Simulation summary

PET-MAD-S 1.6 (machine-learned potential) gives ordered Sn0.375Ge0.125Si0.5C (R3m, rhombohedral) a second-order elastic constant C44 of 114.8 GPa, a frequency of the highest optical mode at Γ in the computed cell of 851.2 cm-1 and a SnSiC2–GeSiC2 mixing energy (R3m endmembers as reference) of 16.45 meV atom⁻¹.
WC predicts that ordered CdSe0.75S0.25 (Pm-3m, cubic) (remark: doubtful) has a mean density of states in a window of roughly ±0.4 eV centred on EF of 0.163 states/eV per atom.
RPBE predicts that the (010) surface of monoclinic HfO2 (P21/c) (10.3 Å film) has an ionisation energy of 3.28 eV.
PBEsol predicts that Hf2ZrCN2 (Fmm2) has an average volume per atom of 11.8 Å^3/atom.
PBEsol gives PdNiGaAs(0 1 0) surface (Pmn2_1, orthorhombic) (slab thickness = 5.6 Å) a WF of 5.00 eV.
PET-MAD-S 1.6 (machine-learned potential) predicts that AlGa5N6 (P31m, trigonal) has an average volume per atom of 11.2 Å^3/atom.
PBEsol predicts that HfNi4As2 (P4_2/mnm, tetragonal) has an average volume per atom of 12.9 Å^3/atom.
PBE+D3(BJ) gives neutral S_Se in ordered GaSe0.5S0.5 (P-6m2, hexagonal) (32-atom supercell) a mean outward relaxation of the nearest neighbours around the defect of -0.032 Å and a max. displacement of host atoms of 0.032 Å.
revTPSS predicts that ordered Sn0.25Ge0.75O2 (C222, orthorhombic) has a SnO2–GeO2 mixing energy (I41/amd endmembers as reference) of 29.63 meV atom⁻¹.
PBEsol gives BaSrZr2O6 (Imm2) (remark: doubtful) a lattice parameter a of 5.858 Å, a b of 8.238 Å and a c of 5.875 Å.
r2SCAN gives the (010) surface of SnGeN2 (Ima2) (7.7 Å film) an average nearest-neighbor distance of 1.904 Å, a separation of the film's two opposite outermost atomic planes of 5.910 Å and a shortest nearest-neighbor distance of 1.731 Å.
rev-vdW-DF2 gives W2S3Se (P2/m) an average volume per atom of 18.6 Å^3/atom.
As measured, CdTe (P63mc) has a band gap of 1.47 eV (film, UV-Vis absorption). PBEsol gives hexagonal CdTe a computed Eg^dir of 0.518 eV.
PBEsol predicts that In2GaAlAsP3 (Cm) has a Voigt–Reuss–Hill shear modulus of 37.92 GPa, a Young's modulus (Voigt–Reuss–Hill average) of 96.82 GPa, an In2GaAlAs4–In2GaAlP4 mixing energy (Cm endmembers as reference) of 1.279 meV atom⁻¹, a Poisson's ratio (Hill) of 0.277, a Vickers hardness predicted by an empirical model of 5.726 GPa and an isotropic aggregate VP of 5.283 km/s.
HSE03 gives Cd6S3Te2Se (P31m, trigonal) a computed band gap of 0.98 eV.
PBEsol gives a neutral Zr-on-Si antisite in ZrCuSiAs (P4/nmm) (32-atom cell) a mean density of states in a window of roughly ±0.4 eV centred on EF of 0.355 states/eV per atom.
r2SCAN gives Sr_K in cubic Rb2KFeF6 (1-in-4 replacement) a total spin magnetic moment of the cell of 19 Bohr magnetons and a largest atomic spin magnetic moment of 4.142 Bohr magnetons.
r2SCAN gives ScTlS2(11-20) surface (P6_3/mmc, hexagonal) (slab thickness = 7.5 Å) an ionisation energy of 4.97 eV.
PBE gives a slab model of the (10-10) surface of FeSe (roughly 10 angstroms thick) a WF of 4.90 eV.
PBE0@PBE predicts that LiSi2N3(1 1 0) surface (Cmc2_1, orthorhombic) (slab thickness = 9.2 Å) has a CBM depth below vacuum of 1.03 eV.
PBEsol predicts that ordered LiTa0.5Nb0.5O3(0 1 0) surface (Amm2, orthorhombic) (slab thickness = 6.6 Å) has a computed band gap of 3.97 eV.
mBJ gives Al_Sn in ordered Mg1.5Zn0.5SnO4 (R-3m, rhombohedral) (1-in-4 replacement) a total spin magnetic moment of the cell of 1 Bohr magnetons and a largest atomic spin magnetic moment of 0.182 Bohr magnetons.
r2SCAN gives neutral V_Zn in tetragonal ZnF2 (24-atom supercell) a total spin magnetic moment of the cell of 2 Bohr magnetons and a largest atomic spin magnetic moment of 0.181 Bohr magnetons.
Experimentally, InN (P63mc) has an electron affinity of 5.8 eV (approximate value). AM05 gives zincblende InN(1 1 0) surface (slab thickness = 5.4 Å) a CBM depth below vacuum of 4.36 eV.